We ran PBEsol on SiIn [I-4m2] (under an applied pressure of 1.5 GPa) and found that its unit-cell parameter a is 5.285 Å, its lattice parameter c is 2.893 Å, its ρ is 5.873 g/cm3, its mean nearest-neighbor separation is 2.740 Å, its distance from silicon to the closest atom in its first coordination shell is 2.740 Å and its maximum first-shell Si–neighbour separation r<sub>max</sub> is 2.893 Å.

When YLuSc<sub>2</sub>In<sub>2</sub>N<sub>6</sub> [C2] (under an applied pressure of 2 GPa) is calculated with PBE, the unit-cell parameter a is 5.747 Å, the b lattice parameter is 9.845 Å, the lattice parameter c is 5.746 Å, the ρ is 7.234 g/cm3, the mean nearest-neighbor separation is 2.290 Å and the ⟨d<sub>NN</sub>⟩ (Lu site, 4-fold coordination) is 2.321 Å.

We ran r2SCAN on Al2NP [P3m1] and found that its unit-cell parameter a is 3.463 Å, its lattice parameter c is 5.755 Å, its ρ is 2.749 g/cm3, its mean nearest-neighbor separation is 2.022 Å, its distance from phosphorus to the closest atom in its first coordination shell is 2.243 Å and its maximum first-shell P–neighbour separation r<sub>max</sub> is 2.356 Å.

When LiBaLaTeO6 [F-43m] (at 8 GPa) is calculated with r2SCAN, the unit-cell parameter a is 7.843 Å, the ρ is 6.976 g/cm3, the mean nearest-neighbor separation is 2.089 Å, the distance from barium to the closest atom in its first coordination shell is 2.774 Å, the maximum first-shell Ba–neighbour separation r<sub>max</sub> is 2.774 Å and the ΔV/V<sub>0</sub> is -5.762 %.

We ran PBE on NdNiAl<sub>3</sub> [Pm-3m] and found that its unit-cell parameter a is 6.486 Å.

We ran r2SCAN on LaAu [Cmcm] and found that its unit-cell parameter a is 3.985 Å, its b lattice parameter is 11.53 Å, its lattice parameter c is 4.818 Å, its ρ is 10.08 g/cm3 and its mean nearest-neighbor separation is 3.158 Å. In the lab, it shows a = 3.95, b = 11.2, c = 4.78 Å (on the paper's own axes).

When Ag<sub>9</sub>CuIn<sub>2</sub>Sn<sub>4</sub> [Cm] (uniaxial [100] strain of +3%) is calculated with PBEsol, the unit-cell parameter a is 10.92 Å, the b lattice parameter is 9.525 Å, the lattice parameter c is 5.891 Å, the ρ is 9.435 g/cm3, the mean nearest-neighbor separation is 2.846 Å and the distance from copper to the closest atom in its first coordination shell is 2.772 Å.

When ScZn<sub>2</sub>Te<sub>3</sub>F [P-6m2] is calculated with PBEsol, the unit-cell parameter a is 3.930 Å, the lattice parameter c is 10.79 Å, the ρ is 6.640 g/cm3 and the mean nearest-neighbor separation is 2.642 Å.

When Hf2SrBaO6 [Fm-3m, no. 225] is calculated with r2SCAN, the unit-cell parameter a is 8.271 Å, the ρ is 7.958 g/cm3, the mean nearest-neighbor separation is 2.239 Å, the distance from barium to the closest atom in its first coordination shell is 2.924 Å and the maximum first-shell Ba–neighbour separation r<sub>max</sub> is 2.924 Å.

We ran PBE on NaMgHBr<sub>2</sub> [Pmmm] (under an applied pressure of 5 GPa) and found that its unit-cell parameter a is 3.596 Å, its b lattice parameter is 3.644 Å, its lattice parameter c is 7.278 Å, its ρ is 3.624 g/cm3, its mean nearest-neighbor separation is 2.402 Å and its ⟨d<sub>NN</sub>⟩ (Mg site, 2-fold coordination) is 1.798 Å.

We ran PBEsol on Mg2CdZnO4 [Pm] (+0.8% biaxial strain in the (001) plane) and found that its unit-cell parameter a is 5.369 Å, its b lattice parameter is 3.351 Å, its lattice parameter c is 5.766 Å, its ρ is 4.648 g/cm3, its mean nearest-neighbor separation is 1.996 Å and its distance from zinc to the closest atom in its first coordination shell is 1.964 Å.

When Pb4SnSe5 [I4/mmm] (+2% biaxial strain in the (001) plane) is calculated with PBE, the unit-cell parameter a is 4.464 Å, the lattice parameter c is 30.82 Å, the ρ is 7.259 g/cm3, the mean nearest-neighbor separation is 3.060 Å, the distance from lead to the closest atom in its first coordination shell is 3.060 Å and the maximum first-shell Pb–neighbour separation r<sub>max</sub> is 3.157 Å.